crystal  symmetry  system  theory  remark  result  lab value
AlPb2TaO6  Pmm2  -  r²SCAN  doubtful  electron effective mass m* 0.55 mₑ  -
InGaSSe  P3m1  +1.2% biaxial strain in the (0001) plane  PW91  -  calculated E_gap 0.43 eV  -
BN  -  two-dimensional structure, +2% equibiaxial in-plane strain  GGA-PBEsol  -  total energy per atom referenced to zero strain 22.87 meV atom⁻¹; mean in-plane stress (σ_xx + σ_yy)/2 (negative in compression) 6.544 N/m  -
ordered In0.75Ga0.25P  P-43m  -3.6% uniaxial strain parallel to [110]  r2SCAN+D3(BJ)  -  calculated E_gap 1.15 eV  In0.75Ga0.25P (P63mc): band gap = 1.6 eV (nanostructure, 10 K, photoluminescence assigned to band-to-band emission)
rutile NiF2  P4_2/mnm  -  optB86b-vdW  -  largest local spin magnetic moment μ_spin 1.599 Bohr magnetons  ordered moment = 2 μB (rutile, for Ni)
ordered Sc0.75In0.25N  R-3m  +3.6% [1-100] uniaxial strain, lateral dimensions fixed  GGA-PBEsol  -  calculated lowest direct band-gap energy E_dir 1.508 eV  -
ordered Hf0.5Zr0.5NiAl  Amm2  -1% (001) biaxial strain  PET-OMat-S (machine-learned potential)  -  average volume per atom 15.6 Å3/atom  -
FeCo6  R-3m  +1.5% biaxial strain in the (0001) plane, other dimensions held  GGA-PBEsol  -  average nearest-neighbor distance ⟨d_NN⟩ 2.460 Å; minimum first-shell distance around Fe 2.494 Å; distance from iron to the furthest atom in its first coordination sphere 2.505 Å  -
SnBiSbTe4  -  two-dimensional structure, uniaxially strained in-plane by +3%, normal to a shortest lattice vector  GGA-PBEsol  -  hole effective mass (harmonic mean over directions) 0.384 mₑ  -
BaPbZr2O6  Pmm2  -  PW91  -  lowest ω_opt(Γ) (< 0 if imaginary) 49.56 1/cm  -
wurtzite InP  -  -  GW (G0W0 from PBE)  -  calculated E_gap 1.06 eV  InP (P63mc): band gap = 1.42 eV (nanostructure, 300 K, photoluminescence)
La3Sc  Imm2  +2.4% [010] uniaxial strain, lateral dimensions fixed  MACE-MPA-0 (machine-learned potential)  -  total energy per atom referenced to zero strain 3.849 meV atom⁻¹; stress along the uniaxial loading direction (positive for tension) 1.455 GPa  -
defect chalcopyrite HgGa2Se4  I-4  -1% biaxial strain in the (110) plane  r²SCAN  -  hole effective mass (harmonic mean over directions) 0.291 mₑ; total energy per atom referenced to zero strain 1.399 meV atom⁻¹; ⟨σ_∥⟩ (tension positive) -0.796 GPa  -
AgIn2  R3m  at 1 GPa  GGA-PBE  -  length of lattice vector a 3.391 Å; c 21.03 Å; density ρ 8.031 g/cc; average nearest-neighbor distance ⟨d_NN⟩ 2.958 Å; minimum first-shell distance around In 2.956 Å; distance from indium to the furthest atom in its first coordination sphere 3.391 Å  -
Li2NbSe2  P-4m2  +2.4% (001) biaxial strain  r²SCAN  -  out-of-plane strain ε_⊥ for the (001) orientation -2.067 %  -
B1 NbC  -  -  GGA-PBE  -  elastic stiffness coefficient c44 164.8 GPa; Hill-averaged Poisson ratio 0.228; polycrystalline longitudinal sound velocity 8.592 km s⁻¹; polycrystalline shear wave velocity 5.103 km s⁻¹; elastic Debye temperature θ_D 749.9 K  C44 = 150 GPa (rock salt, single crystal), Poisson's ratio = 0.22 (cubic, 293 K), Debye temperature = 742 K (from elastic constants, per gram-atom of alloy)